| Formula | Space group | Case | measured | Method | Remark | Result |
|---|---|---|---|---|---|---|
| monoclinic Ca5B3O9F | Cm | pressurized to 2 GPa | Ca5B3O9F (Cm) at ambient pressure: volume 12.59 Å³/atom (diffraction) | r2SCAN | - | cell volume per atom 12.3 A^3/atom |
| monoclinic AgPt7Ge2 | Cm | - | - | LDA | doubtful | DOS within ~0.2 eV of EF 0.507 states/eV per atom |